1. Sc2RuNi (P4/mmm, tetragonal): PBEsol ΔE_f -0.56 eV per atom
2. ordered VS1.5Te0.5 (P3m1, trigonal): PBEsol density of electronic states g(E) within roughly 0.2 eV on either side of the Fermi level 0.539 states/eV per atom, spin polarisation of the electronic states near the Fermi level 22.42 %, largest atomic spin magnetic moment 1.237 μ_B
3. YFeB2O6 (R-3): r2SCAN (remark: not the ground state) volume per atom 10.4 A^3/atom
4. ScRh2Pt (P4/mmm): BEEF-vdW volume per atom 15.6 A^3/atom
5. ordered BaSe0.25Te0.75 (Pmmm, orthorhombic), (001) in-plane biaxial strain of -2.4%, no out-of-plane cell relaxation: r2SCAN mean nearest-neighbor separation 3.384 Å, distance from tellurium to the closest atom in its first coordination shell 3.404 Å, d_max from Te to its first coordination shell 3.530 Å
6. LaSeF (P4/nmm, tetragonal), same cell size and shape as YSeF: RS-DDH calculated lowest direct bandgap 1.486 eV [observed: unstrained LaSeF (P4/nmm): band gap = 2.3 eV (powder, diffuse reflectance)]
7. Ni2AuSn (Fm-3m, cubic): MACE-MPA-0 (machine-learned potential) ΔE_f -0.11 eV per atom
8. K2SeCl4 (I4/mmm, tetragonal): LAK (remark: doubtful) harmonic mean of the directional hole effective masses 5.055 mₑ
9. rutile HfO2, under biaxial strain of -1% in the (001) plane: r2SCAN (001) out-of-plane strain 0.650 %
10. DyGeTe3 (P-31m, trigonal): HSE06+D3(BJ) (remark: doubtful) density of electronic states g(E) within roughly 0.2 eV on either side of the Fermi level 0.565 states/eV per atom
11. Zn3Al (C2/m, monoclinic), under biaxial strain of -1% in the (010) plane: HSE06 calculated E_gap 0.00 eV
12. Al6Si5 (R-3c, rhombohedral), under biaxial strain of -2.4% in the (0001) plane: r2SCAN+D3(BJ)-ATM strain energy E_s 12.19 meV per atom, ⟨σ_∥⟩ (tension positive) -4.371 GPa